Computed values

With PET-OMat-S (machine-learned potential), we obtain for tetragonal cobalt nickel silicide (Co2Ni3Si10) (space group I4/mmm, #139) a lowest optical phonon frequency at Γ (imaginary shown as negative) of 85.15 cm^-1.

Calculations on HfTaC2 (space group R-3m) (on the lattice of TiTaC2) with GGA-PBEsol yield a theoretical bandgap of 0.00 eV.

With GGA-PBE, we obtain for Li7TaO6 (space group R3) (-1.5% uniaxial strain along [1-100]) a directionally averaged hole effective mass (harmonic mean) of 1.162 mₑ.

Calculations on monoclinic GaSiGe2 (space group P2, #3) with PET-OMat-S (machine-learned potential) yield an atomic volume of 18.4 Å^3/atom.

With r²SCAN, we obtain for trigonal La2Au2GeIn (space group P3m1, #156) (+2% strain applied along the [1-100] axis) a mean density of states in a window of roughly ±0.2 eV centred on E_F of 0.553 states/eV per atom, a strain energy per atom of 1.995 meV per atom and an axial stress under uniaxial loading (tensile positive) of 1.220 GPa.

With GGA-PBEsol, we obtain for tetragonal yttrium scandium indium nitride (Y2Sc4InN7) (space group I4mm, #107) a ΔE_f of -1.65 eV/atom.

Calculations on trigonal yttrium scandium nitride (YSc2N3) (space group P-3m1, #164) (+1% isotropic strain within the (10-10) plane) with LDA yield a theoretical bandgap of 0.00 eV.

Calculations on monoclinic TiHfSiGe (space group Pm, #6) (-3% (001) biaxial strain, out-of-plane dimension fixed) with r²SCAN yield a mean density of states in a window of roughly ±0.2 eV centred on E_F of 0.307 states/eV per atom, a strain energy per atom of 34.95 meV per atom and a direction-averaged in-plane stress σ_ip (positive for tension) of -12.17 GPa.

Calculations on tetragonal ZrGeO4 (space group P-4m2, #115) (at the lattice parameters of ZrTiO4) with r²SCANh yield a theoretical bandgap of 1.89 eV.

With PBE+SOC, we obtain for cubic perovskite CaCsF3 a ΔE_f of -3.74 eV/atom.

With B3LYP, we obtain for monoclinic AlInN2O8 (space group C2, #5) a theoretical bandgap of 5.29 eV.

Calculations on tetragonal hafnium niobium oxide (HfNbO4) (space group P-4m2, #115) (at the lattice parameters of HfTiO4) with r²SCAN yield a mean density of states in a window of roughly ±0.2 eV centred on E_F of 0.676 states/eV per atom.

Calculations on tetragonal barium strontium titanium oxide (BaSrTi2O6) (space group P4/mmm, #123) (at the lattice parameters of BaSrHf2O6) with revPBE yield a CBM effective mass of 0.66 mₑ.

With GGA-PBEsol, we obtain for SbNiO3 (space group R3c) (remark: not the ground state) a total magnetic moment per atom of 0.32 Bohr magnetons per atom.

With GGA-PBE, we obtain for trigonal strontium gallium tin hydride (SrGaSnH) (space group P3m1, #156) an atomic volume of 22.6 Å^3/atom. In the lab, SrGaSnH (P3m1) shows a volume of 22.59 Å³/atom (diffraction).

With SCAN, we obtain for orthorhombic HFeS2 (space group Cmcm, #63) (pressurized to 3 GPa) (remark: doubtful) a mean density of states in a window of roughly ±0.2 eV centred on E_F of 0.644 states/eV per atom.

Calculations on orthorhombic strontium lead oxide (Sr2PbO4) (space group Pbam, #55) with GGA-PBEsol yield a directionally averaged hole effective mass (harmonic mean) of 2.397 mₑ.

Calculations on TaSnO4 (space group Cmmm) (at 3 GPa) with GGA-PBEsol yield an atomic volume of 12.0 Å^3/atom.

Calculations on trigonal Mo-Pt-Co compound Mo2PtCo (space group P3m1, #156) with r²SCAN yield an atomic volume of 14.6 Å^3/atom.

Calculations on trigonal SnSi2Ge3 (space group P3m1, #156) (+0.5% strain applied along the [0001] axis) with r²SCAN yield a strain energy per atom of 0.278 meV per atom and an axial stress under uniaxial loading (tensile positive) of 0.752 GPa.

Calculations on an atomically thin sheet of Sc2SnSe2Te2 with r²SCAN (remark: doubtful) yield a VBM depth below vacuum of 5.15 eV.

With GGA-PBEsol, we obtain for tetragonal Ag-In compound AgIn4 (space group I4/mmm, #139) an atomic volume of 23.2 Å^3/atom.

Calculations on trigonal MoZrCN (space group P3m1, #156) with MACE-MPA-0 (machine-learned potential) yield a lowest optical phonon frequency at Γ (imaginary shown as negative) of 63.01 cm^-1.

Calculations on diamond-cubic Ge with WC yield a Hill shear modulus of 45.29 GPa, a modulus of elasticity (Hill average) of 111.5 GPa, an elastic stiffness constant C11 of 113.3 GPa, an elastic stiffness constant C44 of 55.85 GPa, an isotropic aggregate V_S of 2.975 km s⁻¹ and an elastic Debye temperature θ_D of 342.2 K. As measured, it has a shear modulus of 55 GPa (polycrystal, 298 K), a Young's modulus of 131.6 GPa (isotropic aggregate from single-crystal elastic constants), a C11 of 126 GPa (cubic, single crystal), a C44 of 67 GPa (cubic, single crystal, 298 K, adiabatic), a transverse speed of sound of 3.2 km/s (cubic) and a Debye temperature of 366 K (cubic, 300 K).

With AM05, we obtain for vacancy-ordered double perovskite SnCs2Cl6 (-0.75% isotropic strain within the (001) plane) a theoretical bandgap of 2.79 eV. Experiment gives unstrained SnCs2Cl6 (Fm-3m) an optical gap of 4.66 eV (diffuse reflectance).

With r²SCAN, we obtain for rutile-type TeO2 a lowest optical phonon frequency at Γ (imaginary shown as negative) of -332.7 cm^-1.

With LDA, we obtain for trigonal ordered Ga0.5Al0.5P (space group P3m1, #156) (pressurized to 8 GPa) (remark: without LO-TO splitting) a maximum zone-center phonon frequency (no LO-TO splitting) of 496 cm^-1.

Calculations on monoclinic chromium manganese iron oxide (CrMnFe2O6) (space group P2_1/m, #11) with r²SCAN yield a largest local magnetic moment (spin contribution) of 4.010 Bohr magnetons.

Calculations on orthorhombic sodium platinum oxide (Na2PtO2) (space group Immm, #71) (+2.4% (001) biaxial strain, out-of-plane dimension fixed) with GGA-PBEsol (remark: doubtful) yield a directionally averaged hole effective mass (harmonic mean) of 2.345 mₑ.

With rSCAN, we obtain for tetragonal Tl-Al-Bi compound TlAlBi2 (space group P4/mmm, #123) (remark: doubtful: the k-mesh, or the interpolation on it, may be too coarse) a mean density of states in a window of roughly ±0.2 eV centred on E_F of 0.417 states/eV per atom and a mean carrier speed at the Fermi energy of 6.824 10⁵ m/s.

With PBE+D3(BJ), we obtain for tetragonal calcium indium silicide (CaIn2Si2) (space group P4mm, #99) (+0.5% strain applied along the [001] axis) a mean density of states in a window of roughly ±0.2 eV centred on E_F of 0.168 states/eV per atom, a strain energy per atom of 0.119 meV per atom and an axial stress under uniaxial loading (tensile positive) of 0.267 GPa.

Calculations on cubic potassium rubidium vanadium fluoride (KRbVF6) (space group F-43m, #216) with GGA-PBEsol yield a ΔE_f of -2.89 eV/atom.